Calculated properties

crystal & space group & system & observed & functional & volume [Å³/atom] \\
\hline
B$_{7}$NP$_{6}$ & #119 & - & - & r2SCAN & 10.8 \\
Cs2K2TiTe4 & C222 & - & - & PBEsol & 53.7 \\
Ag$_{2}$ScInBr$_{6}$ & #146 & - & - & optPBE-vdW & 30.9 \\
LiBiTi2O6 & P4mm & - & - & r2SCAN & 12.7 \\
KRb₃AuICl₂ & Pm, no. 6 & - & - & TM & 38.3 \\
Mo2WB6 & R-3m & - & - & PBEsol & 8.7 \\
In2TeSe & P1 & - & - & vdW-DF3-opt2 & 29.6 \\
magnetite (Fe3O4) & Fd-3m & at 5 GPa & Fe3O4 (Fd-3m) at ambient pressure: volume 10.50 Å³/atom (diffraction) & r2SCAN+rVV10 & 10.5 \\
NbMoPtAl$_{5}$ & #25 & - & - & r2SCAN & 15.3 \\
ZrTiNi$_{6}$ & #65 & - & - & HSE06 & 12.1 \\
CdHgZnSe$_{3}$ & #8 & - & - & PET-OMAD-S (machine-learned potential) & 26.4 \\
WMoRuCu & #25 & - & - & r2SCAN & 14.2 \\